DFT results

* Hg<sub>2</sub>CdTe<sub>3</sub> (P3m1), (11-20) surface plane, slab thickness = 6.9 Å: DFT-LDA (remark: doubtful: it includes the strain energy of another functional's geometry) E<sub>surf</sub> 0.35 J/m²
* germanium(IV) selenide (Fdd2), (010) surface plane, slab thickness = 22.1 Å: GGA-PBE IP 5.73 eV
* SnNi<sub>2</sub>Sc<sub>2</sub> (P4/mbm): DFT-LDA lattice constant a 6.992 Å, c lattice constant 3.247 Å, ρ<sub>calc</sub> 6.821 g/cc, average nearest-neighbor distance 2.581 Å, minimum nearest-neighbour distance 2.461 Å; vs observed: a = 7.093, c = 3.38 Å (diffraction)
* chalcopyrite AgInSe2 (I-42d): HSEsol calculated largest E<sub>g</sub> near the Fermi energy 0.873 eV, calculated energy gap between occupied and unoccupied states 0.873 eV; vs observed: band gap 1.18 eV
* NaCdSb (Pnma), (010) surface, 4.7 Å film: DFT-LDA (remark: doubtful: it includes the strain energy of another functional's geometry) E<sub>surf</sub> 0.49 J/m²
* digold trioxide (Fdd2): optB86b-vdW calculated largest E<sub>g</sub> near the Fermi energy 0.965 eV, calculated energy gap between occupied and unoccupied states 0.965 eV
* AlInSc<sub>2</sub>N<sub>4</sub> (C2/m): PET-MAD-S 1.6 (machine-learned potential) K<sub>0</sub> 209 GPa
* InAl2P2As (P3m1), neutral Al vacancy (next to 1 As and 3 P), 24-atom cell, from the pure elements: r2SCAN meta-GGA (remark: doubtful: it includes the strain energy of another functional's geometry) E<sub>form</sub> 4.99 eV